We ran PET-MAD-S 1.6 (machine-learned potential) on ScSb2S4Br (C2/m) and found that its average volume per atom is 24.3 Å^3/atom.
We ran PBEsol on Cd2HgZnTe3S (#25) and found that its average volume per atom is 29.9 Å^3/atom.
When V3S5Se (#156) is calculated with optPBE-vdW, the average volume per atom is 18.6 Å^3/atom.
We ran r2SCAN on Be2Zn3CdSe2Te4 (C2) (-2% uniaxial strain along [100]) and found that its average volume per atom is 25.4 Å^3/atom.
We ran PBEsol on HfSiC2 (P3m1) (-0.5% uniaxial strain along [0001]) and found that its average volume per atom is 13.0 Å^3/atom.
We ran r2SCAN-L on Cu2Al (#225) and found that its average volume per atom is 15.1 Å^3/atom.
We ran HSE06 on Y2Ag2Se3S (Cm) and found that its average volume per atom is 25.6 Å^3/atom.
When Mg2ZnO3 (#139) is calculated with PBEsol, the average volume per atom is 9.5 Å^3/atom.
We ran rMS-RPBEl on Sc2IrAg (#123) and found that its average volume per atom is 18.2 Å^3/atom.
We ran PBEsol on Ti2Co3NiAl6 (#107) (at 6 GPa) and found that its average volume per atom is 12.4 Å^3/atom.
When Mg4Zn4Se3S5 (#1) is calculated with PBEsol, the average volume per atom is 22.1 Å^3/atom.
When Ni2AuSi (P4/mmm) is calculated with HISS, the average volume per atom is 12.2 Å^3/atom.
When Sc2GaN3 (#71) is calculated with PBEsol, the average volume per atom is 10.7 Å^3/atom.
When BaSe3 (P-421m) is measured, the volume is 28.15 Å³/atom (diffraction). We ran PBEsol on BaSe3 (P-421m) and found that its average volume per atom is 26.9 Å^3/atom.
When Y3Co2Pd (#123) is calculated with r2SCAN, the average volume per atom is 20.1 Å^3/atom.
When CsRbNa2Ti2O6 (#38) is calculated with HSE06, the average volume per atom is 15.5 Å^3/atom.
We ran r2SCANh on AcSBr (#129) (+1.2% uniaxial strain along [001]) and found that its average volume per atom is 32.2 Å^3/atom.
We ran PBEsol on Sc2ZnAl3 (R-3m) and found that its average volume per atom is 17.3 Å^3/atom.
We ran PET-MAD-S 1.6 (machine-learned potential) on W2Nb2GeSi7 (P4mm) and found that its average volume per atom is 14.1 Å^3/atom.
When Sc3GaSe4Te2 (#5) is calculated with BEEF-vdW, the average volume per atom is 27.6 Å^3/atom.
When half-Heusler ScPtBi is calculated with PET-OMAD-S (machine-learned potential), the average volume per atom is 22.3 Å^3/atom.
We ran rVV10 on ZrS3 (P21/m) (-1% uniaxial strain along [100]) and found that its average volume per atom is 21.3 Å^3/atom.
When MgS2 (Pa-3) (-2% biaxial strain in the (001) plane) is calculated with r2SCAN, the average volume per atom is 18.4 Å^3/atom.
We ran PBEsol on MgSc2Hf (#123) and found that its average volume per atom is 22.6 Å^3/atom.